formula  space group  case  experimental value  theory  remark  result
SrCa2Cd  P4mm  -  -  DFT-PBEsol  -  C33 25.69 GPa; C44 16.41 GPa; free-carrier plasma energy averaged over all directions 3.592 eV; Drude ħω_p (ab-plane component) 3.587 eV; ω_p ∥ c 3.602 eV; direction-averaged ρλ 18.30 10⁻¹⁶ Ω m²
ordered FeAl1.5Ga0.5  C2  +0.5% (001) biaxial strain  -  DFT-HSE06  -  computed E_g (direct) 1.106 eV; elastic strain energy 0.634 meV/atom; average in-plane normal stress (+ tensile, − compressive) 1.621 GPa
Ba2CrSbO6  Fm-3m  +1.5% biaxial strain in the (111) plane  -  N12  -  magnetization M 0.30 Bohr magnetons per atom
CaMg3C4N8  R-3m  -  -  PET-OMAD-S (machine-learned potential)  -  bulk modulus K 93 GPa
Rb2MgCl4  I4/mmm  -  -  DFT-HSE06  -  computed E_gap 6.24 eV
Y2Tl2SSe3  P3m1  -  -  DFT-HSE06  -  computed E_gap 1.83 eV
BaBiO3  R3  -  BaBiO3 (monoclinic distorted perovskite, C2/m): highest zone-centre phonon = 570 cm⁻¹ (Raman scattering)  DFT-r2SCAN  without LO-TO splitting  highest Γ-point phonon frequency 557 1/cm
AgSn4  Ccce  -  -  r2SCAN+SOC  -  mean atomic volume 25.7 Å3/atom
MoB3  R-3m  -  -  DFT-HSE06  -  lowest ω_opt(Γ) (< 0 if imaginary) 263.8 1/cm
LiIrS2  P63/mmc  -  -  DFT-PBEsol  without LO-TO splitting  highest Γ-point phonon frequency 351 1/cm
ordered Sn0.625Si0.375  P-43m  -  -  evGW@r2SCAN  -  computed E_g (direct) 0.362 eV
Ni2CuAuSn8  I4/mmm  -  -  DFT-r2SCAN  -  DOS near E_F (about ±0.4 eV) 0.400 states/eV per atom; ω_max(Γ) of the simulation cell 168.4 1/cm; mixing enthalpy with respect to P4/mmm NiCuSn4 and P4/mmm NiAuSn4 3.227 meV/atom
BaLi2AlS4  I222  on the lattice of BaAg2AlS4  -  DFT-HSE06  -  computed E_gap 0.00 eV
K2ZnSiS4  I-4  -  -  DFT-r2SCAN  -  conduction-band effective mass 0.37 m_e
FeGe  Pm-3m  -  FeGe (hexagonal kagome (CoSn type), P6/mmm): band gap = 0 eV (metallic, no gap)  DFT-HSE06  -  computed E_gap 0.00 eV
CsZn4P2As  P4/mmm  -  -  DFT-PBEsol  without LO-TO splitting  highest Γ-point phonon frequency 309 1/cm
MgSc2GeO6  P-3m1  +0.8% (0001) biaxial strain  -  DFT-HSE06  -  computed E_g (direct) 0.745 eV
BaGeO3  R-3  -0.5% (11-20) biaxial strain  unstrained BaGeO3 (hexagonal): refractive index = 1.726 (at 589 nm, greatest principal value)  DFT-PBEsol  -  lowest ω_opt(Γ) (< 0 if imaginary) 100.7 1/cm; one-third of the trace of the high-frequency dielectric tensor 4.226; n_avg (long-wavelength limit, mean over directions) 2.056
ZrNiAs  P63/mmc  -  -  PET-OMat-S (machine-learned potential)  -  G_H 74.56 GPa; E_VRH 192.2 GPa; C11 275.4 GPa; C12 155.5 GPa; C13 80.90 GPa; C33 216.1 GPa
Fe3GaSn2  P6/mmm  -  -  DFT-PBEsol  -  magnetization M 0.00 Bohr magnetons per atom
PtFe2Pd  P4/mmm  -  -  PET-OMat-S (machine-learned potential)  -  ω_max(Γ) of the simulation cell 245.7 1/cm
MoNiAl  P-6m2  -  -  DFT-PBEsol  -  E_f -0.11 eV per atom
LaY3Sb2Se2  Pm  -1.5% (100) biaxial strain  -  DFT-r2SCAN  without LO-TO splitting  highest Γ-point phonon frequency 190 1/cm
In3GaSe2S2  R3m  -1% (0001) biaxial strain  -  rev-vdW-DF2  -  computed E_g (direct) 0.645 eV